Computed values

Calculations on VTaS4 (#13) with DFT-HSE06 yield a mean atomic volume of 18.2 Å3/atom.
Calculations on In2Ga5P7 (#160) (ε_[0001] = +1.5%, uniaxial) with DFT-r2SCAN yield an a-axis lattice constant of 3.930 Å, a c of 68.93 Å, a mass per unit volume of 4.295 g/cm³, a mean NN distance of 2.404 Å, a minimum first-shell coordination distance d_min of Ga of 2.368 Å and a longest Ga bond length in the first coordination shell of 2.401 Å.
With LC-ωPBE, we obtain for AgCNS (C2/c) (-1.5% biaxial strain in the (100) plane) a theoretical band gap Eg of 8.49 eV. As measured, AgCNS (C2/c) has a band gap of 3.4 eV (powder, nanostructure, diffuse reflectance).
Calculations on PdAu3Ga6 (P3m1) (at 4 GPa) with DFT-r2SCAN yield a relative change in volume ΔV/V0 of -3.593 %.
Calculations on Ta2O5 (#55) (ε_[100] = +1%, uniaxial) with PET-OMAD-S+D3(BJ) (machine-learned potential) (remark: doubtful: it relaxed to a cell whose proportions differ from the given one's by over 8%) yield an E_strain of 0.101 meV atom⁻¹ and a stress along the uniaxial loading direction (positive for tension) of 0.259 GPa.
Calculations on CoGe2 (C2/m) (+3% biaxial strain in the (001) plane) with DFT-r2SCAN yield a longest Co bond length in the first coordination shell of 2.581 Å and a (001) out-of-plane strain of -2.666 %.
Calculations on ordered ZnSe0.5Te0.5 (#160) (R3m atomic arrangement with 25% mixed pairs) with DFT-PBEsol yield a mean atomic volume of 25.1 Å3/atom.
Calculations on V3Rh2Pt (#123) with MACE-MPA-0 (machine-learned potential) yield a K0 of 225 GPa.
With sX-LDA, we obtain for NaBaVF6 (#149) ((0001) biaxial strain, ε = -1%) a largest atomic spin magnetic moment of 1.924 Bohr magnetons.
With r2SCAN50, we obtain for Bi3SbSe2Te4 (#6) ((010) biaxial strain, ε = +1%) a theoretical band gap Eg of 2.29 eV.
Calculations on HfTiZr2Ta4Ge4 (#99) (ε_[100] = +2%, uniaxial) with optB88-vdW yield a density of electronic states g(E) within roughly 0.4 eV on either side of the Fermi level of 0.551 states/eV per atom.
Calculations on KCoC4O4 (I-4) with DFT-PBEsol yield a mean atomic volume of 17.2 Å3/atom. Experiment gives KCoC4O4 (C2/c) a volume of 17.84 Å³/atom (diffraction).
Calculations on NbAu2 (#191) ((0001) biaxial strain, ε = +2%) with DFT-r2SCAN yield a (0001) out-of-plane strain of -0.861 %.
Calculations on InGa5B2P8 (#160) with DFT-r2SCAN yield a theoretical band gap Eg of 0.25 eV.
With DFT (LDA), we obtain for Ti2Co (#139) (+2.4% [110] uniaxial strain, lateral dimensions fixed) a density of electronic states g(E) within roughly 0.2 eV on either side of the Fermi level of 1.003 states/eV per atom, a mean Fermi velocity ⟨vF⟩ of 2.537 10⁵ m/s and a largest atomic spin magnetic moment of 0.000 Bohr magnetons.
With DFT-PBEsol, we obtain for Ba4AsTe3 (Pm-3m) (on the lattice of Ba4AsSe3) a density of electronic states g(E) within roughly 0.2 eV on either side of the Fermi level of 0.520 states/eV per atom, a Hill shear modulus of 18.10 GPa, a Young's modulus (Voigt–Reuss–Hill average) of 49.18 GPa, a stiffness matrix element C11 of 138.5 GPa, a stiffness matrix element C12 of 17.38 GPa and a stiffness matrix element C44 of 5.52 GPa.
Calculations on Hf2Te (Cmcm) with DFT-HSE06 (remark: doubtful: it includes the strain energy of another functional's geometry) yield an E_form of -0.37 eV per atom.
Calculations on V2MoO8 (#35) with WC yield a hole effective mass (harmonic mean over directions) of 1.973 mₑ.
Calculations on LuNbO4 (P2/c) with TPSS (remark: doubtful: it includes the strain energy of another functional's geometry) yield an E_form of -3.21 eV per atom.
Calculations on ScBi2SeS3Cl (#8) ((001) biaxial strain, ε = +1.5%) with DFT-PBEsol (remark: doubtful: it relaxed to a cell whose proportions differ from the given one's by over 8%) yield a mean atomic volume of 23.4 Å3/atom.
Calculations on NaAlSe2 (#122) (ε_[110] = +1.6%, uniaxial) with DFT-PBEsol yield a theoretical direct band gap of 2.526 eV.
Calculations on HfNI (#129) with optB88-vdW+U yield a theoretical band gap Eg of 1.94 eV.
Calculations on KPH (#1) (ε_[100] = +1.5%, uniaxial) with evGW0@r2SCAN yield a theoretical direct band gap of 4.150 eV.
Calculations on Cu5Si (C2/m) with DFT-PBEsol yield a mean atomic volume of 11.5 Å3/atom.
With DFT-HSE06, we obtain for tetragonal SrHfO3 (ε_[110] = -1.5%, uniaxial) an avg. transverse strain εT of 0.265 %.
Calculations on Ni3PtCu4 (P2/m) with DFT-r2SCAN yield a mass per unit volume of 11.10 g/cm³, a mean NN distance of 2.500 Å, an a-axis lattice constant of 5.134 Å, a cell parameter along the b axis of 2.598 Å, a c of 7.014 Å and an angle β between the conventional lattice vectors a and c of 90.04 °.
With DFT-r2SCAN, we obtain for NbW2Ge2Si4 (#42) (ε_[010] = -0.75%, uniaxial) a mean atomic volume of 14.3 Å3/atom.
Calculations on Nb2W3Sn (Cmmm) (on the lattice of V2W3Sn) with DFT-r2SCAN yield a density of electronic states g(E) within roughly 0.2 eV on either side of the Fermi level of 0.502 states/eV per atom.
With HSEsol, we obtain for alpha-Ta2C a density of electronic states g(E) within roughly 0.2 eV on either side of the Fermi level of 0.206 states/eV per atom and a mean Fermi velocity ⟨vF⟩ of 5.062 10⁵ m/s.
Calculations on Ba3SrPd4Te4 (#5) with DFT-HSE06 yield a theoretical direct band gap of 0.943 eV.
Calculations on Sc2MnZrO6 (R3) with r2SCANh yield a theoretical band gap Eg of 3.81 eV.
With SevenNet-0 (machine-learned potential), we obtain for Ag9Li (#83) a mean atomic volume of 17.7 Å3/atom.